Task: estimate the GGA-PBEsol result for Y$_{3}$MgS (Pm$\bar{3}$m, #221).
Answer: min. optical phonon freq. at Γ (imag. as negative) 97.20 cm⁻¹

Task: estimate the PET-OMat-S (machine-learned potential) result for MoPdZn2 (P4/mmm).
Answer: average volume per atom 15 Å3/atom

Q: What does CAM-B3LYP give for Cd$_{5}$ZnO$_{6}$ (P31m, #157) (remark: doubtful: it includes the strain energy of another functional's geometry)?
A: The mixing energy relative to ZnO and CdO in the P63mc structure is 8.913 meV/atom.

Task: estimate the GGA-PBEsol result for Ga7N2P5 (R3m).
Answer: calculated band gap 0.0 eV

Task: estimate the MS-PBEl result for TiCu3Zn4 (P4/mmm).
Answer: formation energy from the elements -0.1 eV per atom

Task: estimate the r2SCAN+D3(BJ) result for In2Bi2Te5 (P-3m1).
Answer: calculated band gap 0.0 eV

Q: What does GGA-PBEsol give for Ba2IrCu (R3m)?
A: The elastic modulus C$_{33}$ is 23.14 GPa, the elastic modulus C$_{44}$ is 2.50 GPa and the ν (Hill average) is 0.327.

Q: What does rVV10 give for Al$_{4}$MgSr (P6/mmm, #191) (-1% uniaxial strain along [11-20]) (remark: doubtful: the k-mesh, or the interpolation on it, may be too coarse)?
A: The average volume per atom is 23 Å3/atom.

Q: What does r²SCAN give for L10 NiFe (P4/mmm) (-1.5% uniaxial strain along [100])?
A: The min. optical phonon freq. at Γ (imag. as negative) is 212.5 cm⁻¹.

Task: estimate the HSE result for Ag$_{5}$Pt (P4/mmm, #123).
Answer: electronic DOS in a window of about ±0.2 eV centered on the Fermi energy 0.257 states/eV per atom

Task: estimate the GGA-PBEsol result for PbCaTe$_{2}$ (P4/mmm, #123).
Answer: incompressibility 43 GPa

Q: What does GGA-PBEsol give for AlAu$_{2}$ (Fm$\bar{3}$m, #225)?
A: The electronic DOS in a window of about ±0.2 eV centered on the Fermi energy is 0.331 states/eV per atom, the avg. Fermi velocity v$_{F}$ is 13.12 10⁵ m/s, the isotropic shear modulus μ (Hill approximation) is 17.36 GPa, the E$_{VRH}$ is 49.74 GPa, the elastic modulus C$_{11}$ is 138.3 GPa and the elastic modulus C$_{12}$ is 116.0 GPa.

Q: What does HSEsol give for ZnGaFe$_{4}$ (P$\bar{1}$, #2)?
A: The electronic DOS in a window of about ±0.4 eV centered on the Fermi energy is 0.368 states/eV per atom, the spin polarisation of the electronic states near the Fermi level is -38.06 % and the largest atomic spin magnetic moment is 2.837 μB.

Q: What does GGA-PBEsol give for FeLuSr$_{2}$O$_{6}$ (Fm$\bar{3}$m, #225) (remark: not the ground state)?
A: The isotropic shear modulus μ (Hill approximation) is 76.43 GPa, the E$_{VRH}$ is 197.6 GPa, the elastic modulus C$_{11}$ is 298.5 GPa, the elastic modulus C$_{12}$ is 89.10 GPa, the elastic modulus C$_{44}$ is 61.79 GPa and the largest atomic spin magnetic moment is 2.244 μB.

Q: What does rVV10 give for Ti$_{3}$S$_{5}$Se (R3, #146) (on the lattice of Hf3S5Se)?
A: The min. optical phonon freq. at Γ (imag. as negative) is -80.15 cm⁻¹.

Task: estimate the r2SCAN+D3(BJ)-ATM result for γ-CuTi (+1.2% biaxial strain in the (100) plane).
Answer: electronic DOS in a window of about ±0.2 eV centered on the Fermi energy 0.584 states/eV per atom, avg. Fermi velocity v$_{F}$ 3.957 10⁵ m/s, elastic strain energy 2.389 meV/atom and half-trace of the in-plane stress tensor (compression negative) 2.106 GPa

Task: estimate the optB86b-vdW result for Zn$_{6}$NbZr (P4/mmm, #123).
Answer: formation energy from the elements -0.2 eV per atom

Task: estimate the r²SCAN result for ordered Cs$_{0.5}$Rb$_{0.5}$PF$_{4}$ (C2, #5) (remark: without LO-TO splitting).
Answer: highest-frequency Γ mode without LO–TO splitting 786 cm⁻¹

Q: What does r2SCAN+rVV10 give for ordered Hf$_{0.5}$Ti$_{0.5}$PtW (Imm2, #44)?
A: The average volume per atom is 17 Å3/atom.

Task: estimate the LDA (VWN) result for ordered HgS$_{0.2}$Se$_{0.8}$ (I4/mmm, #139).
Answer: electronic DOS in a window of about ±0.2 eV centered on the Fermi energy 0.480 states/eV per atom

Q: What does GGA-PBEsol give for In$_{2}$AgPS$_{2}$ (I$\bar{4}$m2, #119)?
A: The min. optical phonon freq. at Γ (imag. as negative) is 38.61 cm⁻¹.

Task: estimate the GGA-PBEsol result for tetragonal BaO2 (I4/mmm) (+4.5% shear strain between [001] and [110]) (remark: without LO-TO splitting).
Answer: highest-frequency Γ mode without LO–TO splitting 920 cm⁻¹
When unstrained BaO2 (I4/mmm) is measured, the highest zone-centre phonon is 843 cm⁻¹ (powder, Raman).

Task: estimate the PET-MAD-S 1.6 (machine-learned potential) result for ordered TiAuIn$_{0.5}$Ga$_{1.5}$ (Fmmm, #69).
Answer: formation energy from the elements -0.3 eV per atom

Q: What does TM give for AlYPd2 (P4/mmm)?
A: The average volume per atom is 17 Å3/atom.